{"compound": "Zn16SnSi7O40", "space_group": "Cm", "method": "DFT-r2SCAN", "shear modulus [GPa]": 30, "Young's modulus [GPa]": 81}
{"compound": "TaNi₇P₂", "space_group": "I4/mmm", "system": "(116)-oriented surface, no spin", "method": "DFT-r2SCAN", "surface formation energy [J/m²]": 1.65}
{"compound": "Cd4GeSe6", "space_group": "Cc", "method": "DFT-HSE06", "theoretical energy gap [eV]": 1.66, "lab value": "band gap = 1.77 eV (single crystal, direct, photocurrent quantum yield spectra)"}
{"compound": "ZrTi₄N", "space_group": "C2/c", "system": "(11-1)-oriented surface", "method": "DFT-r2SCAN", "surface formation energy [J/m²]": 2.18}
{"compound": "AgTa2Te4", "space_group": "C2/m", "method": "DFT-r2SCAN", "crystallographic density Dx [g/cm^3]": 9.06, "formation energy ΔEcp relative to the most competing phases [meV atom⁻¹]": 45, "energy of cohesion [eV atom⁻¹]": 4.28, "electronic density of states at the Fermi level N(EF) [per eV per atom]": 0.43}
{"compound": "Ag3AuCd", "space_group": "Cm", "system": "(31-2) surface", "method": "the study of adsorption in HSE06 (starting from r²SCAN's structures)", "remark": "on one of two sides that nearly tie", "ΔE_H* (HSE06) [eV]": 0.11, "ΔE_Cl* (HSE06) [eV]": -0.69, "E_ads(H) − E_ads(Cl) (HSE06) [eV]": 0.81}
{"compound": "Ti₂ZnGa₃", "space_group": "Cmmm", "system": "(131)-oriented surface", "method": "DFT-r2SCAN", "surface formation energy [J/m²]": 1.46}
{"compound": "HgBiAs", "space_group": "Aem2", "method": "r²SCAN+rVV10", "mean atomic volume [Å³ per atom]": 26.8}
{"compound": "Mn₅FeCo₆", "space_group": "Cmmm", "system": "(010)-oriented surface", "method": "DFT-r2SCAN", "r2SCAN molecular adsorption energy of H₂O [eV]": -0.50}
{"compound": "Sr₂₃PdNb₄O₃₂", "space_group": "Cm", "method": "DFT-HSE06", "theoretical energy gap [eV]": 1.80}
{"compound": "Ca₂SF₂", "space_group": "P-3m1", "method": "DFT-r2SCAN", "total magnetic moment per atom [μB per atom]": 0.00}
{"compound": "LaPdCd", "space_group": "P-62m", "method": "DFT-r2SCAN", "total magnetic moment per atom [μB per atom]": 0.00}
{"compound": "palladium phosphide sulfide", "space_group": "P1", "system": "no spin", "method": "HSE06+D3", "theoretical smallest direct gap [eV]": 0.60, "crystallographic density Dx [g/cm^3]": 5.48, "lab value": "PdPS (Pbcn): band gap = 1.4 eV (single crystal, 300 to 450 K, thermal gap, twice the activation energy, resistivity vs temperature), density = 5.23 g/cm³ (single crystal, from lattice constants, X-ray diffraction)"}
{"compound": "Th5Ge3", "space_group": "P63/mcm", "method": "DFT-r2SCAN", "mean atomic volume [Å³ per atom]": 27.8}
{"compound": "Fe₂CoGa", "space_group": "F-43m", "method": "DFT-r2SCAN", "largest local moment [μB]": 2.79, "net magnetization [T]": 1.60, "Fermi-level spin polarization magnitude [%]": 51, "E(lowest non-FM order) − E(FM) [meV per magnetic atom]": 103, "lab value": "Fe2CoGa (L2_1, Fm-3m): saturation moment per atom = 1.27 μB"}
{"compound": "GeSbSe", "space_group": "C2/m", "method": "r²SCAN+rVV10", "total magnetic moment per atom [μB per atom]": 0.00}
{"compound": "Zr6Sn2O", "space_group": "P4/mnc", "system": "(101) surface", "method": "DFT-r2SCAN", "surface formation energy [J/m²]": 1.36}
{"compound": "Pd₈Sn₂As", "space_group": "P4/mmm", "system": "(113)-oriented surface", "method": "RPBE", "Ead of O using RPBE [eV]": 1.43, "Ead of C using RPBE [eV]": 3.20, "DFT-RPBE ΔΔE_ads(C − O) [eV]": 1.763}
{"compound": "Pd₅PbSe₂", "space_group": "I4/mmm", "method": "r²SCAN+rVV10", "formation energy from the elements [eV atom⁻¹]": -0.32}
{"compound": "K₂Zn₂O₃", "space_group": "P2₁/c", "system": "interstitial H atom", "method": "derived from the study of a defect (r²SCAN, against HSE06's band edges), and from the study of self-trapping (r²SCAN, with the carrier's self-interaction removed)", "energy cost of replacing a hole with a proton [eV]": -0.97}
{"compound": "La₂IrO₆", "space_group": "P2₁2₁2₁", "method": "DFT-r2SCAN", "formation energy from the elements [eV atom⁻¹]": -2.46}
{"compound": "YAsTe", "space_group": "Pnma", "method": "r²SCAN+D4", "mean atomic volume [Å³ per atom]": 25.2}
{"compound": "Nb₂Cr₂C₃", "space_group": "C2/m", "system": "(001)-oriented surface", "method": "r²SCAN+rVV10", "workfunction [eV]": 4.34}
{"compound": "In₆Sn₇", "space_group": "R-3m", "method": "r²SCAN+rVV10", "total magnetic moment per atom [μB per atom]": 0.00}
{"compound": "Li2Pb2S3", "space_group": "R-3m", "method": "HSE06+D3", "theoretical energy gap [eV]": 1.54}
{"compound": "Cu₂CdGeTe₃Se", "space_group": "Cm", "system": "Os-for-Cu substitution", "method": "the study of a defect (r²SCAN+rVV10, against HSE06's band edges)", "formation energy of the defect with the Fermi level at mid-gap, under growth conditions that favour it [eV]": 2.92}
{"compound": "Zr5Ir3", "space_group": "P6122", "method": "DFT-r2SCAN", "total magnetic moment per atom [μB per atom]": 0.00}
{"compound": "NiSi2", "space_group": "Fm-3m", "method": "DFT (LDA)", "shear modulus [GPa]": 55, "Young's modulus [GPa]": 148}
{"compound": "Li₂Ti₄O₉", "space_group": "P-3c1", "method": "DFT-r2SCAN", "mean atomic volume [Å³ per atom]": 10.0}
{"compound": "MnPt₆Zn₅", "space_group": "Cmmm", "system": "(131)-oriented surface", "method": "DFT-r2SCAN", "surface formation energy [J/m²]": 1.74}
{"compound": "HfSbH", "space_group": "P-6m2", "method": "DFT-r2SCAN", "total magnetic moment per atom [μB per atom]": 0.00}
{"compound": "alpha-stannous oxide", "space_group": "P4/nmm", "method": "DFT-HSE06", "theoretical smallest direct gap [eV]": 2.58, "theoretical band gap in the presence of spin-orbit coupling [eV]": 0.27, "lab value": "smallest direct gap = 2.27 eV, band gap = 0.7 eV"}